| Compound | Space group | System | Functional | Result | measured |
|---|---|---|---|---|---|
| Co | Fm-3m, No. 225 | - | DFT (PBE) | C12 172.9 GPa; C44 147.2 GPa; maximum atom-resolved spin moment 1.686 μ_B; ν_VRH 0.290; longitudinal sound velocity vl (polycrystalline) 6.300 km/s; transverse wave speed cT in a polycrystalline solid 3.424 km/s | C12 160 GPa (298 K), C44 92 GPa (298 K), Poisson's ratio 0.337 (β (fcc), 298 K); Co (P63/mmc): longitudinal speed of sound 5.88 km/s (293 K), transverse speed of sound 3.04 km/s; Co (cubic close-packed (fcc), nanocrystalline, Fm-3m): ordered moment 1.8 μB (film, 21.6 nm, for Co, 300 K, SQUID magnetometry) |
| Sb2Te3 | - | sheet | r²SCAN+D4 | E_vac − E_CBM 3.94 eV | - |
| Sn6Fe6Nb | P6/mmm, No. 191 | - | vdW-DF-cx | DOS within ~0.4 eV of EF 0.799 states/eV per atom; spin polarization ratio near the Fermi energy -41.30 %; maximum atom-resolved spin moment 2.182 μ_B | - |
| bcc Nb | - | under 8 GPa | DFT (PBEsol) | DOS within ~0.2 eV of EF 1.427 states/eV per atom; mean magnitude of the group velocity on the Fermi surface 5.920 10⁵ m/s | - |
| PtCrRb4F12 | R-3m, No. 166 | - | r2SCAN meta-GGA | calculated Eg 0.00 eV | - |
| Hf2N | P4_2/mnm, No. 136 | - | PET-MAD-S 1.6 (machine-learned potential) | heat of formation -1.37 eV atom⁻¹ | - |
| SnPt2Se6 | - | sheet | DFT-LDA | calculated Eg 1.07 eV | - |
| ZnSiS3 | R3c, No. 161 | - | DFT (PBE) | bulk elastic modulus 77 GPa | - |